When B5NaO9Pb in P21/c, #14 is calculated with r²SCAN, the gap slope with pressure is 90.0 meV/GPa, the calculated gap slope with log volume is -2.71 eV, the calculated least direct gap slope with log volume is -3.04 eV and the hydrostatic bulk modulus is 30.1 GPa.
When F6Rb2Rh in P-3m1, #164 is calculated with r²SCAN, the gap slope with pressure is -11.3 meV/GPa, the calculated gap slope with log volume is 0.33 eV, the calculated least direct gap slope with log volume is 0.20 eV, the log moment slope with log volume is 0.05 and the hydrostatic bulk modulus is 29.3 GPa.
When BaZrNb2O8 in P-3m1 is calculated with r²SCAN, the gap slope with pressure is 4.8 meV/GPa, the calculated gap slope with log volume is -0.31 eV, the calculated least direct gap slope with log volume is -0.98 eV and the hydrostatic bulk modulus is 63.9 GPa.
When Lu2O12W3 in C2/c, #15 is calculated with r²SCAN, the gap slope with pressure is 8.2 meV/GPa, the calculated gap slope with log volume is -0.70 eV, the calculated least direct gap slope with log volume is -0.54 eV and the hydrostatic bulk modulus is 85.9 GPa.
In experiments on Al2Ca2O7Si (alloy, P-421m), the bulk modulus is 106.1 GPa (synchrotron X-ray diffraction). We ran r²SCAN on gehlenite (Al2Ca2O7Si) and found that its gap slope with pressure is 36.6 meV/GPa, its calculated gap slope with log volume is -4.08 eV, its calculated least direct gap slope with log volume is -4.11 eV and its hydrostatic bulk modulus is 111 GPa.
When spinel CdSc2Se4 is calculated with r²SCAN+rVV10, the gap slope with pressure is -18.5 meV/GPa, the calculated gap slope with log volume is 1.23 eV, the calculated least direct gap slope with log volume is 1.23 eV and the hydrostatic bulk modulus is 66.9 GPa.
When PdTeO4 in P21/c is calculated with r²SCAN, the gap slope with pressure is 2.4 meV/GPa, the calculated gap slope with log volume is -0.38 eV, the calculated least direct gap slope with log volume is -0.09 eV, the log moment slope with log volume is 0.29 and the hydrostatic bulk modulus is 159 GPa.
We ran r²SCAN on Ag2Nb2O21P6 in P63/m, #176 and found that its gap slope with pressure is 2.7 meV/GPa, its calculated gap slope with log volume is -0.07 eV, its calculated least direct gap slope with log volume is -0.06 eV and its hydrostatic bulk modulus is 27.7 GPa.
When BiCuOS in C2221, #20 is calculated with r²SCAN, the gap slope with pressure is 76.5 meV/GPa, the calculated gap slope with log volume is -4.58 eV, the calculated least direct gap slope with log volume is -3.79 eV and the hydrostatic bulk modulus is 59.9 GPa.
We ran r²SCAN on LiO2 in Pbca, #61 and found that its gap slope with pressure is -17.4 meV/GPa, its calculated gap slope with log volume is 0.70 eV, its calculated least direct gap slope with log volume is 0.77 eV, its log moment slope with log volume is 0.23 and its hydrostatic bulk modulus is 40.4 GPa.
We ran r²SCAN+rVV10 on C16H20Cl2FeMnN6O2 in P-1, #2 and found that its gap slope with pressure is -29.6 meV/GPa, its calculated gap slope with log volume is 0.45 eV, its calculated least direct gap slope with log volume is 0.46 eV, its log moment slope with log volume is 0.00 and its hydrostatic bulk modulus is 15.3 GPa.
When Fe2(SeO3)3 in P63/m is calculated with r²SCAN+U, the gap slope with pressure is 19.9 meV/GPa, the calculated gap slope with log volume is -0.58 eV, the calculated least direct gap slope with log volume is -0.12 eV, the log moment slope with log volume is 0.00 and the hydrostatic bulk modulus is 29.2 GPa.
We ran r²SCAN+rVV10 on AsCs2Na in P63/mmc, #194 and found that its gap slope with pressure is 145 meV/GPa, its calculated gap slope with log volume is -1.99 eV, its calculated least direct gap slope with log volume is -2.17 eV and its hydrostatic bulk modulus is 13.7 GPa.
We ran r²SCAN on Sr2P6O17 in P21 and found that its gap slope with pressure is 58.1 meV/GPa, its calculated gap slope with log volume is -1.79 eV, its calculated least direct gap slope with log volume is -1.68 eV and its hydrostatic bulk modulus is 30.7 GPa.
We ran r²SCAN on NaScSi2O6 in C2/c and found that its gap slope with pressure is 33.8 meV/GPa, its calculated gap slope with log volume is -3.71 eV, its calculated least direct gap slope with log volume is -3.68 eV and its hydrostatic bulk modulus is 110 GPa.
We ran r²SCAN on CuO6PtW in Pc, #7 and found that its gap slope with pressure is -12.7 meV/GPa, its calculated gap slope with log volume is 2.60 eV, its calculated least direct gap slope with log volume is 2.55 eV, its log moment slope with log volume is -0.03 and its hydrostatic bulk modulus is 205 GPa.
When Ba3MgSb2O9 in P-3m1 is calculated with r²SCAN, the gap slope with pressure is 58.9 meV/GPa, the calculated gap slope with log volume is -7.94 eV, the calculated least direct gap slope with log volume is -7.18 eV and the hydrostatic bulk modulus is 135 GPa.
When C8H10K2N2Zn in C2/c, #15 is calculated with r²SCAN+rVV10, the gap slope with pressure is -159 meV/GPa, the calculated gap slope with log volume is 1.65 eV, the calculated least direct gap slope with log volume is 1.69 eV and the hydrostatic bulk modulus is 10.4 GPa.
When BaLiP in P-6m2, #187 is calculated with r²SCAN+rVV10, the gap slope with pressure is -16.1 meV/GPa, the calculated gap slope with log volume is 0.67 eV, the calculated least direct gap slope with log volume is 0.67 eV and the hydrostatic bulk modulus is 41.5 GPa.
We ran r²SCAN on O2Rb in Immm, #71 and found that its gap slope with pressure is -56.9 meV/GPa, its calculated gap slope with log volume is 1.32 eV, its calculated least direct gap slope with log volume is 0.46 eV, its log moment slope with log volume is 0.04 and its hydrostatic bulk modulus is 23.3 GPa.
When FO4Rb3Te in P-43m, #215 is calculated with r²SCAN, the gap slope with pressure is 16.8 meV/GPa, the calculated gap slope with log volume is -0.46 eV, the calculated least direct gap slope with log volume is -0.46 eV and the hydrostatic bulk modulus is 27.5 GPa.
We ran r²SCAN+U on 12R-Cs2F6FeNa and found that its gap slope with pressure is 12.8 meV/GPa, its calculated gap slope with log volume is -0.50 eV, its calculated least direct gap slope with log volume is -0.50 eV, its log moment slope with log volume is 0.00 and its hydrostatic bulk modulus is 38.8 GPa.
We ran r²SCAN+rVV10 on C8H13ClN4O3 in C2 and found that its gap slope with pressure is -10.6 meV/GPa, its calculated gap slope with log volume is 0.19 eV, its calculated least direct gap slope with log volume is 0.19 eV and its hydrostatic bulk modulus is 17.9 GPa.
When C16H14ClNO3S in P1, #1 is calculated with r²SCAN+rVV10, the gap slope with pressure is -118 meV/GPa, the calculated gap slope with log volume is 1.41 eV, the calculated least direct gap slope with log volume is 1.05 eV and the hydrostatic bulk modulus is 12.0 GPa.
When GaNaRb2Sb2 in Ibam, #72 is calculated with r²SCAN+rVV10, the gap slope with pressure is -3.2 meV/GPa, the calculated gap slope with log volume is 0.06 eV, the calculated least direct gap slope with log volume is -0.26 eV and the hydrostatic bulk modulus is 20.3 GPa.
When CuInTe2 (I-42d) is measured, the bulk modulus is 45 GPa (at room temperature). When CuInTe2 in I-42d is calculated with r²SCAN+rVV10, the gap slope with pressure is 65.7 meV/GPa, the calculated gap slope with log volume is -3.42 eV, the calculated least direct gap slope with log volume is -3.42 eV and the hydrostatic bulk modulus is 52.1 GPa.
We ran r²SCAN+rVV10 on C10H12S4 in P-1, #2 and found that its gap slope with pressure is -8.6 meV/GPa, its calculated gap slope with log volume is 0.10 eV, its calculated least direct gap slope with log volume is 0.66 eV and its hydrostatic bulk modulus is 11.6 GPa.
When LaLiO2 in P21/c, #14 is calculated with r²SCAN, the gap slope with pressure is -7.6 meV/GPa, the calculated gap slope with log volume is 0.78 eV, the calculated least direct gap slope with log volume is 0.44 eV and the hydrostatic bulk modulus is 103 GPa.
We ran r²SCAN+U on Ni2O6SrTe in R3, #146 and found that its gap slope with pressure is 10.2 meV/GPa, its calculated gap slope with log volume is -1.39 eV, its calculated least direct gap slope with log volume is -1.62 eV, its log moment slope with log volume is 0.09 and its hydrostatic bulk modulus is 137 GPa.
When Br10CoPr6 in P-1, #2 is calculated with r²SCAN+rVV10 (remark: 4f levels left out; 4f moments left out), the gap slope with pressure is -41.6 meV/GPa, the calculated gap slope with log volume is 0.75 eV, the calculated least direct gap slope with log volume is 0.52 eV, the log moment slope with log volume is 0.68 and the hydrostatic bulk modulus is 17.9 GPa.
We ran r²SCAN on AgCaO4P in Cmcm, #63 and found that its gap slope with pressure is 9.5 meV/GPa, its calculated gap slope with log volume is -0.97 eV, its calculated least direct gap slope with log volume is -2.74 eV and its hydrostatic bulk modulus is 103 GPa.
We ran r²SCAN on Ba2YGaO5 in P21/c and found that its gap slope with pressure is 94.3 meV/GPa, its calculated gap slope with log volume is -7.13 eV and its hydrostatic bulk modulus is 75.6 GPa.